Simulation summary

Crystal; Space group; Case; Functional; Remark; Result; experiment
BaAgAuF6; C2; -; HSE03; doubtful: this method may have relaxed the cell to another structure than the given one; lowest optical phonon at the zone centre (negative if imaginary) 31.20 cm⁻¹; -
CsNa2YCl6; R3; -; SOGGA11-X; -; calculated smallest direct gap 8.236 eV; -
rutile GeO2; P42/mnm; +2.25% shear strain between [001] and [110]; GGA-PBEsol; doubtful: two programs disagree under PBEsol; calculated band gap 1.43 eV; unstrained GeO2 (rutile, P42/mnm): band gap 4.68 eV (10 K, optical absorption)
YZrCu2Ge2; P-6m2; -; optB88-vdW; -; volume 18.0 Å³/atom; -
Ag₂HgSSnTe₃; Cm, no. 8; -; GGA-PBEsol; -; "shear modulus (Hill average) 13.44 GPa; Young's modulus (Hill average) 36.71 GPa; Poisson's ratio (Hill average) 0.366; longitudinal speed of sound in a polycrystal 3.125 km/s; transverse speed of sound in a polycrystal 1.438 km/s; elastic Debye temperature 154.7 K"; -
KNaCaSn; F-43m; -; GGA-PBEsol; -; "hole mass (harmonic mean over directions) 0.289 m_e; shear modulus (Hill average) 16.24 GPa; Young's modulus (Hill average) 39.22 GPa; elastic constant C11 39.93 GPa; elastic constant C12 13.53 GPa"; -
FeIr₇; Fm3̄m, no. 225; under 5 GPa; GGA-PBEsol; "not the ground state; without LO-TO splitting"; highest zone-center phonon 221 cm-1; -
I₃KSr; Cmcm, no. 63; -; GGA-PBEsol; -; volume 42.2 Å³/atom; -
BiTi₂; I4/mmm, no. 139; +3% (100) biaxial strain; DFT-LDA; -; "density of states within about 0.2 eV of the Fermi level 0.982 states/eV per atom; energy relative to the unstrained cell 10.67 meV/atom; mean in-plane stress, positive in tension 3.308 GPa"; -
Al₂AsB₂P₃; P3m1, no. 156; -; AM05; -; density of states within about 0.2 eV of the Fermi level 0.086 states/eV per atom; -
wurtzite gallium mononitride; -; +4.5% shear deformation between [11̄00] and [112̄0]; Stillinger-Weber (force field); -; "energy relative to the unstrained cell 7.725 meV/atom; shear stress 4.798 GPa"; -
MgYZn2Pb; I-4m2; -; GGA-PBEsol; -; "density of states within about 0.2 eV of the Fermi level 0.248 states/eV per atom; shear modulus (Hill average) 37.02 GPa; Young's modulus (Hill average) 93.09 GPa; elastic constant C11 103.8 GPa; elastic constant C12 48.15 GPa; elastic constant C13 37.69 GPa"; -
NiTa; P4/mmm, no. 123; -; WC; -; elastic Debye temperature 309.4 K; -
EuPtAgGe2; I-4m2; -; GGA-PBEsol; not the ground state; "elastic constant C13 87.04 GPa; elastic constant C33 157.2 GPa; elastic constant C44 43.52 GPa; largest spin moment on one atom 6.727 μB; Poisson's ratio (Hill average) 0.338; longitudinal speed of sound in a polycrystal 3.759 km/s"; -
Si₃SrZn; I4mm, no. 107; -; PET-OMAD-S (machine-learned potential); -; formation energy -0.24 eV/atom; -
As₃GaIn₂; P3m1, no. 156; -; HSE06 hybrid DFT; doubtful: it includes the strain energy of another functional's geometry; formation energy -0.38 eV/atom; -
white tin (elemental tin); -; -; LAK; -; volume 30.0 Å³/atom; volume 27.05 Å³/atom (diffraction)
Ge₃Hf₂Mn₃Sc; Amm2, no. 38; -; GGA-PBEsol; -; calculated band gap 0.00 eV; -
MgScB4; Pmmm; 1 + 1 superlattice; mBEEF; -; density of states within about 0.4 eV of the Fermi level 0.178 states/eV per atom; -
CaF₆VZn; P312, no. 149; -; PBEsol+SOC; -; "largest spin moment on one atom 2.661 μB; largest orbital moment on one atom, in size 0.042 μB"; -
FeNi₂Te₄; C2/m, no. 12; +3% equibiaxial strain in (001), other strain components zero; GGA-PBEsol; -; magnetic moment 0.19 μB/atom; -
Al₅CoY; P4/mmm, no. 123; uniaxially strained by +1% along [100]; HSE06 hybrid DFT; without LO-TO splitting; highest zone-center phonon 397 cm-1; -
C₆Si₅Ta; P3m1, no. 156; -; HSE06 hybrid DFT; -; density of states within about 0.4 eV of the Fermi level 0.129 states/eV per atom; -
Hf2ZnGa; Amm2; -; DFT-LDA; doubtful: it includes the strain energy of another functional's geometry; formation energy -0.37 eV/atom; -